Simulation summary

Task: estimate the GGA-PBEsol result for HfNiAl in P$\bar{6}$2m.
Answer: energy of formation -0.66 eV per atom

Q: What does SevenNet-l3i5 (machine-learned potential) give for Au4CuGa2 in Pbam?
A: The bulk modulus is 74 GPa.

Q: What does r²SCAN+rVV10 give for MoGaO3 in C2/c (remark: not the ground state)?
A: The largest spin moment on one atom is 1.977 μB.

Task: estimate the MACE-MPA-0 (machine-learned potential) result for Sc$_{3}$RhCo$_{2}$ in P4/mmm.
Answer: shear modulus (Hill average) 59.68 GPa, Young's modulus (Hill average) 154.8 GPa, elastic constant C11 230.5 GPa, elastic constant C12 73.18 GPa, elastic constant C13 78.01 GPa and elastic constant C33 225.9 GPa

Task: estimate the GGA-PBEsol result for the $\mathrm{Ag_{Cr}}^{0}$ defect in Rb$_{2}$AgCrCl$_{6}$ in Fm$\bar{3}$m (cell size N$_{atoms}$ = 40).
Answer: largest spin moment on one atom 2.712 μB

Q: What does DFT-LDA give for the $\mathrm{V_{Mg}}^{0}$ defect in Ca$_{4}$MgSn$_{3}$ in C2/c (cell size N$_{atoms}$ = 32)?
A: The density of states within about 0.4 eV of the Fermi level is 0.688 states/eV per atom.

Q: What does mBEEF give for the $\mathrm{Cd_{Mg}}$ defect (14-fold site) in Mg$_{3}$Ag$_{4}$Al in I4/mmm (1/15 substitution) (remark: doubtful: it includes the strain energy of another functional's geometry)?
A: The substitution energy is 0.51 eV.

Q: What does N12 give for the (010) Rh$_{5}$Sn surface in Cmmm (11.6 Å thick)?
A: The calculated band gap is 0.00 eV.

Task: estimate the r²SCAN result for the $\mathrm{Ta_{Zr}}$ defect in rock-salt ZrN in Fm$\bar{3}$m (1/27 substitution).
Answer: substitution energy 1.98 eV

Experiment gives In2Te5 (C2/c) a volume of 35.19 Å³/atom (diffraction).
Q: What does HSE06+D3 give for In$_{2}$Te$_{5}$ in Cmc2$_{1}$?
A: The volume is 35.6 Å³ per atom.

Task: estimate the r²SCAN+D3(BJ) result for a neutral Te-on-Ga antisite in In2GaTe2Se in I4mm (30-atom cell).
Answer: density of states within about 0.4 eV of the Fermi level 0.385 states/eV per atom

Task: estimate the PET-OMat-S (machine-learned potential) result for the $\mathrm{Sb_{Si}}$ defect in MgPtSi in Pnma (1/16 substitution).
Answer: substitution energy 0.82 eV

Q: What does r²SCAN+rVV10+SOC give for the $\mathrm{S_{P}}$ defect (site 4 of 6) in Ga$_{7}$P$_{6}$As in Cm (1/12 substitution) (remark: doubtful: it includes the strain energy of another functional's geometry)?
A: The substitution energy is 0.64 eV.

Task: estimate the HSE result for the $\mathrm{V_{Sr}}^{0}$ defect in SrCaAg$_{2}$ in Pmma (cell size N$_{atoms}$ = 32).
Answer: density of states within about 0.4 eV of the Fermi level 0.468 states/eV per atom

Q: What does GGA-PBEsol give for Ni9HfTi8 in P31m?
A: The energy of formation is -0.38 eV per atom.

Task: estimate the vdW-DF-C09 result for the (110) surface of LiScIrSb in F-43m (11.3 Å film) (remark: doubtful: it includes the strain energy of another functional's geometry).
Answer: surface energy 1.53 J/m²

Task: estimate the GGA-PBEsol result for MgIrP in P21/c.
Answer: energy of formation -0.64 eV per atom

Task: estimate the HSE result for the (10-10) surface of KAg2 in P63/mmc (5.0 Å film) (remark: doubtful).
Answer: density of states within about 0.2 eV of the Fermi level 0.286 states/eV per atom

Task: estimate the r²SCAN result for the $\mathrm{Ge_{Si}}^{0}$ defect (next to 2 Si and 2 Sn) in Sn$_{4}$GeSi$_{3}$ in Amm2 (cell size N$_{atoms}$ = 32).
Answer: mean outward shift of the defect site's first shell of neighbours 0.039 Å and largest shift of a host atom 0.041 Å

Q: What does HISS give for the (0001) Ta$_{3}$Mo$_{4}$ surface in R$\bar{3}$m (13.0 Å thick)?
A: The calculated band gap is 0.00 eV.

Q: What does GGA-PBEsol give for the (110) Ni$_{2}$AgSi surface in P4/mmm (9.7 Å thick)?
A: The work function is 4.72 eV.

Task: estimate the GGA-PBEsol result for the (010) Zn$_{2}$SnAs$_{3}$ surface in Cc (6.1 Å thick).
Answer: surface energy 0.75 J/m²

Q: What does GGA-PBEsol give for the (110) surface of Ti2NbSn in Cmcm (10.4 Å film)?
A: The work function is 4.20 eV.

Task: estimate the r²SCAN+SOC result for neutral Rh on the Zn site in Rh2ZnB in P2_1/m (32-atom cell, from the pure elements) (remark: doubtful: it includes the strain energy of another functional's geometry).
Answer: defect formation energy 1.44 eV

Q: What does GGA-PBEsol give for the (100) surface of YFeGe in I4/mmm (6.0 Å film)?
A: The calculated band gap is 0.00 eV.

Task: estimate the HSE result for the (100) MgPd$_{5}$Zn$_{2}$ surface in I4/mmm (10.2 Å thick).
Answer: calculated band gap 0.00 eV

Q: What does r²SCAN+rVV10 give for the $\mathrm{V_{O}}^{0}$ defect in calcite-type FeBO$_{3}$ (cell size N$_{atoms}$ = 40)?
A: The net spin moment of the cell is 0.010 μB and the largest spin moment on one atom is 3.902 μB.

Task: estimate the DFT-LDA result for the (11$\bar{2}$0) K$_{2}$SiH$_{6}$ surface in P$\bar{3}$m1 (7.9 Å thick).
Answer: electron affinity 2.58 eV

Task: estimate the GAM result for BaFe$_{2}$P$_{2}$O$_{8}$ in R$\bar{3}$.
Answer: net moment 0.62 μB per atom

Q: What does r²SCAN+rVV10 give for VCo$_{4}$Al$_{5}$ in P4/mmm?
A: The calculated band gap is 0.00 eV.

Task: estimate the HSE result for the $\mathrm{Ga_{Zn}}$ defect in BaSr$_{4}$Zn in P4/mmm (1/4 substitution) (remark: doubtful).
Answer: substitution energy -0.50 eV

Task: estimate the r²SCAN result for Hf$_{4}$AuZnN$_{2}$ in P$\bar{6}$m2.
Answer: volume 15.7 Å³ per atom